Simulation summary

* strontium calcium zirconium oxide SrCaZr2O6 (P4/mmm): DFT (PBEsol) formation enthalpy -3.3 eV per atom
* GeSn2N4 (P21/m), +3% biaxial strain in the (001) plane, other dimensions held: DFT (PBE) total energy per atom referenced to zero strain 22.89 meV/atom, half-trace of the in-plane stress tensor (compression negative) 7.443 GPa
* Ca-Zr-Ni-Pb compound CaZrNi2Pb (Cmmm), pressurized to 2 GPa: DFT (PBEsol) lattice parameter a 9.935 Å, unit-cell parameter b 10.48 Å, cell length c 3.479 Å, density 8.357 g/cc, average nearest-neighbor distance ⟨d_NN⟩ 2.660 Å, ⟨d⟩ from the Ni site to its 9 NNs 2.753 Å
* 2H delafossite CuInO2: DFT (PBEsol) bulk modulus B_0 135 GPa
* In5P2Sb3 (R3m), ε_biax = -0.75% in the (11-20) plane: DFT (PBEsol) lattice strain perpendicular to the (11-20) planes 0.588 %
* Zn2WGeO6 (R3): SevenNet-l3i5 (machine-learned potential) (remark: without LO-TO splitting) highest-frequency Γ mode without LO–TO splitting 817 cm⁻¹
* Nb2WCN2 (Imm2): vdW-DF-cx (remark: doubtful: it includes the strain energy of another functional's geometry) ΔE vs. Amm2 order 5.811 meV/atom
* manganese iron telluride MnFeTe2, 2D sheet, in-plane uniaxial ε = +2%, ⊥ shortest lattice translation: DFT (PBE) density of states within about 0.2 eV of the Fermi energy 0.598 states/eV per atom, spin polarisation in the vicinity of the Fermi level 50.83 %, largest atomic spin magnetic moment 2.008 Bohr magnetons
* tungsten molybdenum selenide WMoSe4, 2D sheet, ε_biax = +4% in plane: MACE-MPA-0 (machine-learned potential) softest optical mode frequency at q = 0 (negative if unstable) 86.01 cm⁻¹
* LaCu2Ge2 (I4/mmm), at 8 GPa: revPBE density of states within about 0.2 eV of the Fermi energy 0.267 states/eV per atom
* HfGeSi2O8 (Pm): PET-OMAD-S (machine-learned potential) average volume per atom 9 Å3/atom
* Co-Ni-Cu compound Co2NiCu (R3m), ε_biax = +1.6% in the (10-10) plane: r2SCAN meta-GGA magnetic moment per atom 1.0 μB/atom
* hafnium zirconium nitride HfZr2N3 (C2/m), Immm site ordering: SevenNet-l3i5 (machine-learned potential) average volume per atom 12 Å3/atom
* B2 TiZn (Pm-3m): DFT (PBE) density 6.041 g/cc, average nearest-neighbor distance ⟨d_NN⟩ 2.724 Å, lattice parameter a 3.146 Å, ⟨d⟩ from the Ti site to its 8 NNs 2.724 Å [experiment: a = 3.146 Å (B2 (CsCl type))]
* barium strontium titanium oxide BaSrTi2O6 (Pmm2), +2.25% [100] uniaxial strain, lateral dimensions fixed: DFT (PBEsol) average nearest-neighbor distance ⟨d_NN⟩ 2.087 Å, shortest Ba nearest-neighbour distance 2.790 Å, distance from Ba to its farthest first-shell neighbor 2.882 Å
* BAl7N8 (P3m1): HSE06@PBE calculated E_gap 5.2 eV
* indium gallium aluminum phosphide InGaAlP3 (Imm2): r2SCAN meta-GGA calculated minimum direct band gap 1.905 eV
* Ge3SiO8 (P2/m), pressurized to 10 GPa: GLLB-SC harmonic average of the effective mass of holes over crystal directions 1.585 mₑ
* stishovite (SiO2): r2SCAN meta-GGA elastic stiffness c33 766.7 GPa, elastic stiffness c44 257.0 GPa, Voigt-Reuss-Hill Poisson ratio ν_VRH 0.206, longitudinal acoustic velocity (polycrystalline average) 11.97 km/s, S-wave velocity of the polycrystalline material 7.283 km/s, Debye temperature from elastic wave velocities 1208 K [experiment: C33 = 775 GPa (stishovite, Brillouin scattering), C44 = 252 GPa (stishovite (rutile structure), 298 K), Poisson's ratio = 0.217 (stishovite, 298 K, isotropic aggregate average from single-crystal elastic constants), longitudinal speed of sound = 11.7 km/s (stishovite, 298 K, isotropic average from elastic moduli), transverse speed of sound = 7.174 km/s (polycrystal, ultrasonic), Debye temperature = 1152 K (stishovite, 298 K)]
* yttrium telluride YTe3 (Cmcm): DFT-LDA density of states within about 0.2 eV of the Fermi energy 0.241 states/eV per atom
* TiNb5CN5 (P3m1), at 8 GPa: DFT (PBEsol) average volume per atom 10 Å3/atom
* Mg2CrSO8 (Amm2): PBE+U average volume per atom 12 Å3/atom
* PdNi7Ge7Si (Pm), ε_biax = +0.8% in the (001) plane: DFT (PBE) calculated E_gap 0.0 eV
* Be2Zn2S3Se (P3m1): DFT-LDA harmonic average of the effective mass of holes over crystal directions 0.392 mₑ